First-principles data

DFT-r2SCAN run on Th2N2Te (I4/mmm) finished: minimum optical phonon frequency ω_min at the Γ point (imaginary modes negative) = 60.66 1/cm, mean electronic dielectric constant ε_∞ = 8.480, static refractive index n(0) averaged over directions = 2.912
GLLB-SC run on 3R-S2W (No. 160) finished: calculated bandgap = 1.38 eV; vs experimental value: optical gap 2.07 eV (3R)
MACE-MPA-0 (machine-learned potential) run on rutile O2Sn, -0.8% uniaxial deformation along [001] finished: average volume per atom = 12.5 Å³ per atom; vs experimental value: unstrained O2Sn (P42/mnm): volume 11.91 Å³/atom (diffraction)
PBE+U run on orthorhombic CdMn4O8Sr3 (No. 47) finished: a-axis length = 3.433 Å, unit-cell edge length b = 4.094 Å, lattice constant c = 16.27 Å
DFT-PBEsol run on cubic AlMoOs2 (No. 225) (remark: without LO-TO splitting) finished: top zone-centre optical mode = 333 1/cm
DFT-PBEsol run on monoclinic Fe5Ni4Pt3 (No. 6), under biaxial strain of -2.4% in the (001) plane finished: DOS within ~0.4 eV of E_F = 1.010 states/eV per atom, electron spin polarization in an energy window around E_F = -26.50 %, highest spin magnetic moment among all atomic sites = 2.754 μB, total energy per atom referenced to zero strain = 17.93 meV/atom, mean in-plane stress σ_∥ (positive = tensile) = -10.10 GPa
DFT-PBEsol run on rhombohedral LuO3Sc (No. 160), using the InScO3 cell parameters finished: effective mass of electrons = 0.85 m₀
DFT-r2SCAN run on tetragonal B2SiV5 (No. 140), under biaxial strain of +2% in the (001) plane, other dimensions fixed finished: mean nearest-neighbour distance = 2.207 Å, shortest V–neighbor distance in the first coordination shell = 2.248 Å, longest center-to-vertex distance in the V coordination polyhedron = 2.677 Å